DFT results

RuTaTe4 [Pmn21, #31] was studied in HSE, where its computed band gap equals 0.00 eV.

Ga7AgCa2 [P4mm, #99] was studied in r²SCAN, where its computed band gap equals 0.00 eV.

CuTl2CsCl5 [I422, #97] was studied in r²SCAN+U+rVV10, where its computed band gap equals 0.38 eV.

Within HSE, C10H6Br2Cl4CuN2 [C2/c, #15] is found to have a computed band gap of 3.02 eV.

Ga3Fe13 [Amm2, #38] was studied in r²SCAN, where its computed band gap equals 0.00 eV.

CuMoO4-III [P-1] was studied in HSE, where its computed band gap equals 3.22 eV.

Ba3SiBr2 [Immm] was studied in HSE, where its computed band gap equals 0.21 eV.

Pd3Cs2Se4 [Fmmm, #69] was studied in HSE, where its computed band gap equals 1.81 eV.

PbCa2SrSe4 [P2/m, #10] was studied in HSE, where its computed band gap equals 2.85 eV.

CrI2·2H2O [C2/m] was studied in HSE, where its computed band gap equals 2.43 eV.

Within HSE, β-Sn [I41/amd] is found to have a computed band gap of 0.00 eV. As measured, Sn (I41/amd) has a band gap of 0 eV (a metal, no gap).

SnMgRb2Cl6 [Fm-3m, #225] was studied in HSE, where its computed band gap equals 3.86 eV.

Within HSE, Na2KPOS3 [Cm, #8] is found to have a computed band gap of 4.26 eV.

BeCdTe2 [Pna21, #33] was studied in HSE, where its computed band gap equals 2.73 eV.

spinel Sc2MnS4 was studied in HSE, where its computed band gap equals 2.36 eV.

Within r²SCAN, Sn2GaTi6 [P-62m, #189] is found to have a computed band gap of 0.00 eV.

ThCaNa2Se4 [P2/m, #10] was studied in HSE, where its computed band gap equals 2.67 eV.

ScVC2 [P63/mmc] was studied in HSE, where its computed band gap equals 0.00 eV.

Pa6FeCl15 [I4/mmm, #139] was studied in HSE, where its computed band gap equals 0.99 eV.

C7H14N4OS [P-1, #2] was studied in HSE, where its computed band gap equals 3.64 eV.

HgCd2SeS2 [Cmc21] was studied in GW (G0W0 from r²SCAN), where its computed band gap equals 1.50 eV.

Within HSE, NpCrOSe2 [C2/m, #12] is found to have a computed band gap of 0.21 eV.

Within HSE, triplite-type Cd2PO4F is found to have a computed band gap of 4.32 eV.

Within HSE, WSnCu6S8 [P-4m2, #115] is found to have a computed band gap of 0.58 eV.